With HSE, we obtain for dizirconium silicide (space group I4/mcm) a calculated band gap E_g of 0.0 eV. As measured, it has a band gap of 0 eV (tetragonal, metallic, no gap).

Calculations on LaFeGa₃ (space group I4mm) with PBEsol+DMFT yield a largest lasting magnetic moment of any d shell in the paramagnetic regime of 1.864 μB, an instantaneous d-shell moment (maximum over sites) of 2.318 μB and a quasiparticle mass enhancement of 3.123.

Calculations on ZrTaNi₂Au₂Al₂ (space group P3m1) with HSE (remark: doubtful: it includes the strain energy of another functional's geometry) yield a ΔE_f of -0.5 eV atom⁻¹.

Calculations on MgPt₂Si₂ (space group Cmcm) (in the MgNi₂Si₂ lattice) with GGA-PBEsol yield a near-Fermi-level density of states (DOS, window half-width ≈ 0.4 eV) of 0.269 states/eV per atom.

Calculations on AgAl₂Te₄ (space group P-42m) with HSE yield a calculated band gap E_g of 0.0 eV.

Calculations on Cd3CaO4 (space group Cmmm) (-0.5% biaxial strain in the (001) plane) with HSE yield a calculated smallest direct gap of 1.561 eV, a strain energy of 0.540 meV/atom and a half-trace of the in-plane stress tensor (compression negative) of -1.160 GPa.

Calculations on scheelite lutetium orthovanadate with r²SCAN yield a calculated band gap E_g of 2.9 eV. As measured, LuVO4 (I41/amd) has an optical gap of 3.76 eV (at an unstated temperature, by optical absorption, on a single crystal).

Calculations on Mg₃Al₂P₄ (space group C2/c) (external pressure of 6 GPa) with HSE yield a calculated band gap E_g of 1.8 eV.